First-principles data

[Meep, on r²SCAN with the gap of HSE06] ZnCr2O4 (Fd-3m): wire-grid polarizer extinction ratio at 365 nm = 0.0 dB, transmission of the wire grid at 365 nm = 96 %
[r²SCAN0] Zn(IO3)2·H2O (P21/c, monoclinic): static dielectric constant ε_0 = 8.0
[r²SCAN+rVV10] In2Te3 (Cc): volume per atom = 35.9 Å3/atom; vs experimental value: In2Te3 (F-43m): volume 35.18 Å³/atom (diffraction)
[r²SCANh] Ag2BeSiS4 (I-4, tetragonal): calculated smallest valence-to-conduction band separation at the same k-point = 3.55 eV, calculated fundamental gap including spin–orbit effects = 3.38 eV, crystallographic density D_x = 4.14 g/cc, decomposition energy (negative if stable) = -4 meV atom⁻¹